DFT-r2SCAN gives Au4ZnAl (C2/c) an atomic volume of 17.1 Å3/atom. r2SCAN+U gives Ag3Cd2PuO6 (C2/m) an atomic volume of 15.9 Å3/atom. DFT-r2SCAN gives Mn2RhN (R3m) an atomic volume of 11.5 Å3/atom. DFT-r2SCAN gives V4CrRh (Cmmm) an atomic volume of 13.0 Å3/atom. DFT-r2SCAN gives VRh3Pt2 (Cmmm) an atomic volume of 14.1 Å3/atom. When AuGa2 (Fm-3m) is measured, the volume is 18.57 Å³/atom (diffraction). DFT-r2SCAN gives fluorite-type AuGa2 an atomic volume of 18.9 Å3/atom. DFT-r2SCAN gives Mg4ZnIn5 (P-1) an atomic volume of 22.2 Å3/atom. DFT-r2SCAN predicts that Zr5Sb3 (P6_3/mcm) has an atomic volume of 22.6 Å3/atom. DFT-r2SCAN predicts that V7Rh (I4/mmm) has an atomic volume of 13.2 Å3/atom. DFT-r2SCAN predicts that ScNiAl4 (Cmcm) has an atomic volume of 16.0 Å3/atom. DFT-r2SCAN gives ScNi3Al2 (P6/mmm) an atomic volume of 13.8 Å3/atom. DFT-r2SCAN predicts that Sc6O2N (R-3) has an atomic volume of 15.8 Å3/atom. When CsAs4F13 (I-4) is measured, the volume is 17.10 Å³/atom (200 K, diffraction). DFT-r2SCAN gives CsAs4F13 (I-4) an atomic volume of 16.9 Å3/atom. DFT-r2SCAN gives Sc5RhPt4 (P4/mmm) an atomic volume of 17.5 Å3/atom. DFT-r2SCAN gives La2InSi2 (P4/mbm) an atomic volume of 25.6 Å3/atom. DFT-r2SCAN gives Ti3RhC (Imma) an atomic volume of 14.0 Å3/atom.